Within PET-MAD-S 1.6 (machine-learned potential), YAlO$_{3}$ (R$\bar{3}$c) (+1.2% (0001) biaxial strain) is found to have a strain energy per atom of 4.576 meV atom⁻¹ and a mean in-plane stress σ$_{∥}$ (positive = tensile) of 5.901 GPa. Within hybrid DFT (HSE06), Mo$_{2}$GaC (P$\bar{6}$m2) is found to have an average volume per atom of 12.9 Å³ per atom. β-NiMn was studied in MEAM (force field), where its average volume per atom equals 11.7 Å³ per atom. As measured, it has a volume of 13.23 Å³/atom (diffraction). MgGeP2 (I-42d) (+2.25% shear strain between [100] and [001]) was studied in MACE-MPA-0 (machine-learned potential) (remark: without LO-TO splitting), where its highest optical phonon frequency at Γ equals 340 1/cm. Hf2GaN (P63/mmc) was studied in HISS, where its elastic stiffness coefficient c$_{33}$ equals 314.3 GPa, its elastic stiffness coefficient c$_{44}$ equals 134.6 GPa, its Poisson's ratio (Voigt–Reuss–Hill average) equals 0.218, its polycrystalline longitudinal sound velocity equals 5.396 km s⁻¹, its polycrystalline shear wave velocity equals 3.242 km s⁻¹ and its Debye temperature (elastic) equals 430.1 K. Within DFT (r2SCAN), YScO$_{4}$ (Cm) (remark: doubtful) is found to have a harmonic average of the effective mass of holes over crystal directions of 1.940 m_e. Within DFT (PBEsol), Cd$_{6}$S$_{5}$Se (R3m) is found to have a bulk modulus of 60 GPa. Within DFT (r2SCAN), Rh$_{6}$CuNiAl$_{4}$ (I4/mmm) (-0.75% (100) biaxial strain) is found to have an average DOS within approximately ±0.4 eV of the Fermi level of 0.499 states/eV per atom, a spin polarization near the Fermi level of -25.80 %, a highest spin moment of any atom of 1.151 Bohr magnetons, a strain energy per atom of 1.904 meV atom⁻¹ and a mean in-plane stress σ$_{∥}$ (positive = tensile) of -3.178 GPa. In$_{3}$AlAs$_{3}$Sb (Pm) was studied in SOGGA, where its polycrystalline shear modulus in the Voigt-Reuss-Hill approximation equals 25.85 GPa, its isotropic Young's modulus in the Voigt–Reuss–Hill (VRH) scheme equals 67.26 GPa, its Poisson's ratio (Voigt–Reuss–Hill average) equals 0.301, its Vickers hardness (empirical model) equals 3.903 GPa, its polycrystalline longitudinal sound velocity equals 4.135 km s⁻¹ and its polycrystalline shear wave velocity equals 2.206 km s⁻¹. WAl2 (Cmcm) was studied in DFT (PBEsol), where its E$_{form}$ equals -0.10 eV atom⁻¹. Ga$_{2}$N (R$\bar{3}$m) was studied in DFT (PBEsol), where its average volume per atom equals 12.4 Å³ per atom. Be3Hg2ZnS6 (P3m1) (-1.2% biaxial strain in the (0001) plane) was studied in sX-LDA, where its theoretical lowest direct bandgap equals 0.808 eV, its strain energy per atom equals 2.723 meV atom⁻¹ and its mean in-plane stress σ$_{∥}$ (positive = tensile) equals -1.696 GPa. Within DFT (PBEsol), Ta$_{3}$HfC$_{4}$ (Pmmm) is found to have a bulk resistivity at room temperature of 18.6 μΩ-cm. CuS (Fm-3m) was studied in MS-PBEl, where its theoretical band gap E$_{g}$ equals 0.00 eV. Within r2SCAN+SOC, CoBiS (Pmn21) (+0.75% biaxial strain in the (010) plane) is found to have an average volume per atom of 18.4 Å³ per atom. Within DFT (r2SCAN), CaLaPdCu (Amm2) is found to have an E$_{form}$ of -0.47 eV atom⁻¹.